First-principles data

Crystal; Symmetry; System; Method; Theoretical bandgap [eV]; measured
rhombohedral Au3In2Sb5; No. 160; -; DFT (LDA); 0.00; -
YTaO4; Cmc21; on the lattice of LaTaO4; DFT (r2SCAN); 3.97; unstrained YTaO4 (phase not stated): optical gap = 5.1 eV (absorbance spectrum)
orthorhombic ZrSi2C3; No. 44; uniaxial strain ∥ [010]: -3%; HLE17; 1.14; -
monoclinic AgAsO3; No. 12; -; AM05; 0.39; -
trigonal PbSnGe2Te6; No. 149; (0001) in-plane biaxial strain of -0.5%; DFT (LDA); 0.00; -
orthorhombic NbYO4; No. 65; -; GW (G0W0 from PBEsol); 3.96; NbYO4 (C2/c): band gap = 4.1 eV (powder, absorption edge and luminescence excitation)
galena (PbS); No. 225; -; hybrid DFT (HSE06); 0.81; band gap = 0.41 eV (direct)
ZrGeO4; I41/a; +3% biaxial strain in the (001) plane; DFT (LDA); 3.43; -
trigonal NbTaSi2C4; No. 156; (10-10) in-plane biaxial strain of -1.5%; DFT (PBEsol); 0.00; -
tetragonal Zn2SiO4; No. 121; uniaxial strain ∥ [001]: +0.5%; PBE0; 5.31; unstrained Zn2SiO4 (willemite, R-3): band gap = 5.4 eV
triclinic SnGe3RuP4; No. 1; -; LAK; 1.36; -
3R-NbSe2; R3m; -; HSE06+D3(BJ); 0.00; NbSe2 (trigonal prismatic polymorph): band gap = 0 eV (a metal, no gap)
CsRb2Br3; P-3m1; on the lattice of CsRb2Cl3; TPSS; 5.03; -
SbAlPAs; P-4m2; -; DFT (r2SCAN); 0.00; -
Ge7Si3; R3m; +1.6% biaxial strain in the (11-20) plane; HSEsol; 0.79; -
TiAs2O6Cl2; P-3; -; r2SCAN+rVV10; 3.65; -